Computed values

| Crystal | Space group | Case | measured | Method | Average volume per atom [Å^3/atom] |
|---|---|---|---|---|---|
| rhombohedral In₃Sn₂PbSb₃ | R3 | - | - | AM05 | 29.3 |
| rhombohedral In₇As₂Sb₅ | R3m | - | - | r2SCAN | 33.3 |
| trigonal Cd₂OS | P3m1 | under 1 GPa | - | HSE06 | 20.3 |
| tetragonal ZrS | P4/nmm | (001) plane strained biaxially by +1% | unstrained ZrS (P4/nmm): volume 19.88 Å³/atom (diffraction) | HSE06 | 17.7 |
| Au2ZnSiS4 | Pmn21 | - | - | r²SCAN+rVV10 | 20.4 |
| damiaoite (PtIn₂) | - | (111) plane strained biaxially by -1.2% | unstrained PtIn2 (Fm-3m): volume 21.48 Å³/atom (diffraction) | LAK | 22.9 |
| V2TaSn | Cmcm | -1.5% biaxial strain in the (001) plane | - | PET-OMat-S (machine-learned potential) | 16.2 |
| omega-Nb | P6/mmm | -1.5% uniaxial strain parallel to [11̄00] | unstrained Nb (Im-3m): volume 18.56 Å³/atom (diffraction) | EAM (force field) | 18.5 |